DFT results

## HfV2WO10 (space group P4), at 10 GPa
PBEsol results
remark: doubtful
harmonic mean of the directional hole effective masses: 0.565 m_0

## Cr₅Ga₂C₃ (space group R3̄m)
r2SCAN results
ρ: 6.892 g/cm³
average nearest-neighbour interatomic distance: 2.090 Å
lattice parameter a: 2.870 Å
cell parameter along the c axis: 44.13 Å
mean radius of the first coordination shell around the chromium site: 1.982 Å

## TiSiC2 (space group P63mc), +1.2% shear strain between [0001] and [11-20]
PBEsol results
E_strain: 0.278 meV/atom
shear stress σs: 0.642 GPa

## alpha-SrSiO3 (space group C2/c)
PBE0 results
calculated minimum direct band gap: 7.201 eV

## LaCoIr (space group Imma), at 5 GPa
LDA results
average volume per atom: 16.2 Å³/atom

## BaCaRuAlO₆ (space group F4̄3m)
r2SCAN results
remark: not the ground state
magnetic moment per atom: 0.30 μB/atom

## zinc-blende CdSe (space group F4̄3m), uniaxial strain ε = +1.5% along [111]
PBEsol results
me*: 0.05 m_0
observed: CdSe (F-43m): electron mass 0.119 m_e (film, doped, 10.5 nm, 4.2 K, cyclotron resonance)

## Au2MnGeSe4 (space group I-42m)
HSE06 results
magnetic moment per atom: 0.62 μB/atom